At the PBEsol level, anti-Ruddlesden-Popper Sr4Sb2O [I4/mmm] shows an average electron effective mass of 0.22 m_0.
At the MACE-MPA-0 (machine-learned potential) level, monoclinic YGaN<sub>2</sub> [Cm] shows a min. optical phonon freq. at Γ (imag. as negative) of 59.67 1/cm.
At the LDA level, monoclinic potassium hexafluorohafnate (K<sub>2</sub>HfF<sub>6</sub>) [C2/c] (ε<sub>biax</sub> = +2% in the (001) plane) shows a strain energy of 2.399 meV per atom and a mean in-plane stress σ<sub>∥</sub> (positive = tensile) of 1.868 GPa.
According to LDA, hexagonal strontium oxide (SrO) [P6<sub>3</sub>/mmc] (initial symmetry P63/mmc) has a ΔE relative to the B1 phase of 94.11 meV per atom.
At the PBEsol level, cubic CuGaCr<sub>4</sub>S<sub>8</sub> [F-43m] shows a magnetic moment of 0.85 μB per atom.
At the PBE level, K3NbO8 [I-42m] (+1.2% biaxial strain in the (100) plane) shows a theoretical minimum direct energy gap of 2.994 eV.
At the LAK level, cubic Ba<sub>2</sub>NiMoO<sub>6</sub> [Fm-3m] (with the lattice vectors of Sr<sub>2</sub>NiMoO<sub>6</sub>) shows a max. atomic spin moment m<sub>s</sub> of 1.691 μB. Experimentally, unstrained Ba2NiMoO6 (Fm-3m) has an ordered moment of 2.04 μB (for Ni, neutron powder diffraction).
According to PBEsol, a sheet of Ga2TeSe has a theoretical band gap of 1.17 eV.
According to HSE06@PBE, tetragonal zinc oxide (ZnO) [P4<sub>2</sub>/mnm] has a theoretical band gap of 2.48 eV. Experimentally, ZnO (P63mc) has a band gap of 3.37 eV (powder, 10 K, photoluminescence).
According to PBE+D3, cubic Mg<sub>2</sub>AuGe [F-43m] has a mean density of states in a window of roughly ±0.2 eV centred on E<sub>F</sub> of 0.504 states/eV per atom and a ⟨v<sub>F</sub>⟩ of 8.165 10⁵ m/s.
At the PET-OMat-S (machine-learned potential) level, SnWO5 [Pmn21] (-1.5% biaxial strain in the (010) plane) shows a volume per atom of 14.2 Å3/atom.
According to PET-OMat-S+D3(BJ) (machine-learned potential), orthorhombic GaAlPSb [Pmm2] ((010)-plane biaxial strain: +2%, cell clamped out of plane) has a min. optical phonon freq. at Γ (imag. as negative) of 76.33 1/cm.
According to PBEsol, a 2D slab of molybdenum disulfide (MoS<sub>2</sub>) (+3% uniaxial strain along the shortest lattice vector) has a strain energy of 9.356 meV per atom and an in-plane uniaxial stress (+ tensile, − compressive) of 3.510 N/m.
At the PBE level, tetragonal LiBiGe<sub>2</sub>O<sub>6</sub> [P4/mmm] (remark: doubtful) shows a directionally averaged hole effective mass (harmonic mean) of 1.421 m_0.
According to PBEsol, monoclinic CoNbAl<sub>6</sub> [C2/m] (remark: doubtful: it includes the strain energy of another functional's geometry) has a formation energy from the elements of -0.26 eV atom⁻¹.
According to r²SCAN, ZrSiC2 [P3m1] has a volume per atom of 13.3 Å3/atom.
At the PBE level, orthorhombic Pt<sub>2</sub>GeSi [Pmc2<sub>1</sub>] (ε<sub>biax</sub> = -0.75% in the (001) plane) shows a volume per atom of 16.1 Å3/atom.
At the PBEsol level, Ba2FeTaO6 [P4/mmm] (at 3 GPa) shows a magnetic moment of 0.37 μB per atom.
At the PBEsol level, ScTaO4 [P21] (on the lattice of YTaO4) shows a theoretical band gap of 3.23 eV.
According to PBE, monoclinic Ta<sub>2</sub>ZrCN<sub>2</sub> [Cm] (with the lattice vectors of Ta<sub>2</sub>NbCN<sub>2</sub>) has a mean density of states in a window of roughly ±0.4 eV centred on E<sub>F</sub> of 0.401 states/eV per atom.
According to r²SCAN, orthorhombic KYSn<sub>2</sub>O<sub>6</sub> [Amm2] (at 7.5 GPa) has a longest Y–X distance (X = first-shell neighbor) of 2.431 Å and a relative change in volume ΔV/V<sub>0</sub> of -4.486 %.
According to LDA, a 2D slab of Ti<sub>4</sub>S<sub>4</sub>Te<sub>3</sub>Se has a workfunction of 5.01 eV.
According to PBE+U, rhombohedral Gd<sub>4</sub>ZrIn<sub>6</sub>Al<sub>9</sub> [R-3m] has a magnetic moment of 0.00 μB per atom.
At the PBE+D3(BJ) level, trigonal TiSn<sub>2</sub>S<sub>3</sub>Se<sub>3</sub> [P3m1] ((0001)-plane biaxial strain: +2.4%, cell clamped out of plane) shows a directionally averaged hole effective mass (harmonic mean) of 0.780 m_0, a strain energy of 10.76 meV per atom and a mean in-plane stress σ<sub>∥</sub> (positive = tensile) of 3.282 GPa.